Ti2Cl3I3 (Amm2), +0.5% uniaxial strain along [100] by optB88-vdW → maximum site-projected spin moment 0.000 Bohr magnetons
orthorhombic NaOH (Pbcm, no. 57) by PBEsol → E_form -1.37 eV per atom; vs lab value: NaOH (α, Cmcm): formation enthalpy = -426.6 kJ/mol (298 K)
trigonal InGa3SeS3 (P3m1, no. 156) by optB88-vdW → V/N 24.6 Å3/atom
monoclinic SnSiO4 (P21, no. 4), at p = 1.5 GPa by RPBE+D3 → theoretical energy band gap 2.38 eV
monoclinic Sc5Ga2N7 (C2/m, no. 12) by PBEsol → m_e* 0.31 m₀
monoclinic NaHfAl4 (Pm, no. 6) by PET-MAD-S 1.6 (machine-learned potential) → min. optical phonon freq. at Γ (imag. as negative) 70.63 cm⁻¹
tetragonal Ti3Nb (I4/mmm, no. 139) by MS2 → theoretical energy band gap 0.00 eV; vs lab value: Ti3Nb (phase not stated): band gap = 0 eV (a metal, no gap)
tetragonal LaNbS4 (I-4m2, no. 119) by PBEsol → theoretical energy band gap 0.00 eV
tetragonal HfSn3O8 (I-42m, no. 121), at p = 7.5 GPa by HSE06@PBE → theoretical energy band gap 3.64 eV
orthorhombic HfNiGe2 (Pmmn, no. 59) by PBE → E_form -0.29 eV per atom
tetragonal BaSrO2 (P4/mmm, no. 123), at p = 6 GPa by HSE06@PBE → theoretical lowest direct bandgap 3.482 eV
tetragonal Fe3PtPd4 (P4/mmm, no. 123) by EAM (force field) → G_VRH 61.22 GPa, Young's modulus (Voigt–Reuss–Hill average) 165.5 GPa, stiffness matrix element C11 286.3 GPa, stiffness matrix element C12 106.3 GPa, stiffness matrix element C13 164.0 GPa, stiffness matrix element C33 234.3 GPa
β-SnF2 (P212121, no. 19) by HSEsol → theoretical energy band gap 4.26 eV
monoclinic Na2CO3 by PBEsol → V/N 11.5 Å3/atom; vs lab value: volume = 11.52 Å³/atom (diffraction)
cubic HfO2 (Fm-3m) by PBEsol → energy relative to the P21/c phase 69.45 meV/atom
Al5InAs6 (P31m) by RPBE → hole eff. mass (directional harmonic avg.) 0.230 m₀
tetragonal ZnHgSe2 (P-4m2, no. 115) by Stillinger-Weber (force field) → bulk modulus B 58 GPa
NiCu (C2/m), +2.4% shear strain between [001] and [010] by PBE → average nearest-neighbor distance ⟨d_NN⟩ 2.475 Å, d_min(Cu–first shell) 2.486 Å, longest Cu–X distance (X = first-shell neighbor) 2.580 Å
cubic LaAlO3, biaxial ε_∥ = -0.5%, (001) plane by PBEsol → m_e* 0.52 m₀
L12 Fe3Ni (Pm-3m, no. 221) by EAM (force field) → V/N 10.6 Å3/atom
orthorhombic Fe3Ga3N4Cl4 (Imm2, no. 44), biaxial ε_∥ = +0.8%, (001) plane by PBEsol → magnetic moment per atom 0.83 μB/atom
tetragonal HfZrO4 (P-4m2, no. 115), [110] axis strained uniaxially by +1.6% by PBEsol → theoretical lowest direct bandgap 4.176 eV
tetragonal In3GaS4 (I422, no. 97) by PET-OMAD-S (machine-learned potential) → E_form -0.41 eV per atom
CoAuSe4 (P21/c), -2% biaxial strain in the (001) plane by PET-MAD-S 1.6 (machine-learned potential) → elastic strain energy 7.445 meV/atom, avg. in-plane stress (+ = tension) -3.094 GPa
hexagonal WReSe4 (P-6m2, no. 187) by PBE+D3(BJ) → V/N 19.6 Å3/atom
rhombohedral Y3GaN4 (R-3m, no. 166), using the Y3ScN4 cell parameters by B3LYP → theoretical lowest direct bandgap 2.804 eV
Ba3GeS4 (Pm-3m) by RPBE → V/N 32.1 Å3/atom
rhombohedral GaAlP2 (R3m, no. 160) by GFN1-xTB (tight binding) → V/N 23.0 Å3/atom
cubic Ag2SnBr6 (Fm-3m, no. 225) by LDA → E_form -0.40 eV per atom
cubic YbTe (Fm-3m, no. 225), using the EuTe cell parameters by r2SCAN+rVV10 (remark: 4f levels left out) → theoretical lowest direct bandgap 2.994 eV
wurtzite BN, biaxial ε_∥ = -1%, (10-10) plane by PET-OMat-S (machine-learned potential) → V/N 5.9 Å3/atom; vs lab value: unstrained BN (F-43m): volume = 5.91 Å³/atom (diffraction)
tetragonal CdAl2Te4 (I-4, no. 82), at p = 4 GPa by PBEsol → a-axis length 5.899 Å, unit-cell parameter c 11.50 Å, crystallographic density D_x 5.617 g/cc, average nearest-neighbor distance ⟨d_NN⟩ 2.611 Å, average nearest-neighbor distance at the 3-coordinate Te site 2.645 Å; vs lab value: CdAl2Te4 (I-4) at ambient pressure: a = 6.011, c = 12.21 Å (powder); CdAl2Te4 (defect chalcopyrite (uncertain), I-4) at ambient pressure: density = 5.1 g/cm³